Task: estimate the WC result for Ba3 O9 Pb1 Zr2 (space group P-3m1, #164).
Answer: CBM effective mass 0.65 m_0

Q: What does r²SCAN give for Y2Cu3Zn (space group Cm)?
A: The λ_ep is 0.538 and the electronic mean free path at T = 300 K is 3.861 nm.

Task: estimate the r²SCAN+rVV10 result for Au1 Co2 Mn1 N1 (space group P4/mmm, #123).
Answer: near-Fermi-level density of states (DOS, window half-width ≈ 0.2 eV) 0.482 states/eV per atom, spin polarization ratio near the Fermi energy -55.18 % and highest spin magnetic moment among all atomic sites 3.350 Bohr magnetons

Q: What does r²SCAN+SOC give for FeAl (space group Pm-3m)?
A: The near-Fermi-level density of states (DOS, window half-width ≈ 0.4 eV) is 1.035 states/eV per atom, the highest spin magnetic moment among all atomic sites is 0.853 Bohr magnetons and the maximum on-site orbital magnetic moment (absolute value) is 0.049 Bohr magnetons.
As measured, FeAl (Pm-3m) has an ordered moment of 0 μB (for Fe).

Task: estimate the PBEsol result for Zn2SnSiN4 (space group Pm).
Answer: bulk modulus 140 GPa

Q: What does PBEsol give for NiAs-type MgSe (-0.75% biaxial strain in the (0001) plane) (remark: without LO-TO splitting)?
A: The highest-frequency Γ mode without LO–TO splitting is 371 1/cm.

Q: What does HSE06 give for Cu1 Hf1 Mg1 Ru1 (space group F-43m, #216)?
A: The cell volume per atom is 16.0 Å3/atom.

Q: What does r²SCAN+D3(BJ)+SOC give for pyrochlore Lu2Ti2O7 (at 4.5 GPa)?
A: The calculated energy gap is 3.06 eV.